{"compound": "RbLiBr2", "space_group": "P4/nmm", "method": "BEEF-vdW", "calculated bandgap [eV]": 4.0}
{"compound": "ZrCuSiAs-type ZnLaAsO", "method": "DFT-PBEsol", "formation energy [eV atom⁻¹]": -1.9}
{"compound": "4H-stannic sulfide", "method": "rev-vdW-DF2", "calculated bandgap [eV]": 1.0, "observed": "band gap = 2.22 eV (4-layer polytype, optical absorption)"}
{"compound": "Zn₂HfSi", "space_group": "P4/mmm", "method": "DFT-PBEsol", "(ρλ)_avg over directions [10⁻¹⁶ Ω m²]": 11.66, "ρλ perpendicular to the c-axis [10⁻¹⁶ Ω m²]": 10.76, "bulk resistivity × MFP, c direction [10⁻¹⁶ Ω m²]": 13.98, "Poisson's ratio (Voigt–Reuss–Hill average)": 0.261, "isotropic aggregate VP [km/s]": 4.880, "isotropic aggregate VS [km/s]": 2.775}
{"compound": "HgAg₂GeS₃Te", "space_group": "Cm", "system": "+3% (001) biaxial strain, out-of-plane dimension fixed", "method": "DFT (r2SCAN)", "avg. NN distance rNN [Å]": 2.434, "shortest center-to-vertex distance in the Hg coordination polyhedron [Å]": 2.630, "distance from mercury to the furthest atom in its first coordination sphere [Å]": 2.797}
{"compound": "LaAg2Al2", "space_group": "I4/mmm", "method": "DFT (r2SCAN)", "remark": "without LO-TO splitting", "top zone-centre optical mode [cm^-1]": 336}
{"compound": "TiSeTe", "space_group": "P3m1", "system": "cell parameters taken from MnSeTe", "method": "r2SCAN+rVV10", "minimum optical phonon frequency ω_min at the Γ point (imaginary modes negative) [cm^-1]": 122.2}
{"compound": "Al₃GaPAs₃", "space_group": "Amm2", "system": "+3% (001) biaxial strain, out-of-plane dimension fixed", "method": "DFT (r2SCAN)", "energy relative to the unstrained structure [meV/atom]": 20.75, "average in-plane normal stress (+ tensile, − compressive) [GPa]": 4.725}
{"compound": "dicobalt boride", "space_group": "I4/mcm", "method": "LDA+SOC", "electronic density of states near the Fermi level (within about 0.2 eV) [states/eV per atom]": 1.133, "maximum local spin moment [μ_B]": 0.850, "maximum absolute local orbital moment [μ_B]": 0.033, "observed": "ordered moment = 0.8 μB (tetragonal CuAl2-type, for Co)"}
{"compound": "Gd5AsSb4", "space_group": "I4/mmm", "method": "MS-PBEl", "remark": "doubtful: it includes the strain energy of another functional's geometry", "formation energy [eV atom⁻¹]": -1.2}
{"compound": "GaPt₂TiCa", "space_group": "I4̄m2", "method": "hybrid DFT (HSE06)", "remark": "without LO-TO splitting", "top zone-centre optical mode [cm^-1]": 255}
{"compound": "In₂CaP₂", "space_group": "R3̄m", "method": "DFT (r2SCAN)", "volumetric mass density [g/cm3]": 4.433, "avg. NN distance rNN [Å]": 2.686, "a-axis lattice constant [Å]": 4.054, "unit-cell parameter c [Å]": 26.19, "Ca-site bond length averaged over the 6 nearest neighbours [Å]": 2.948}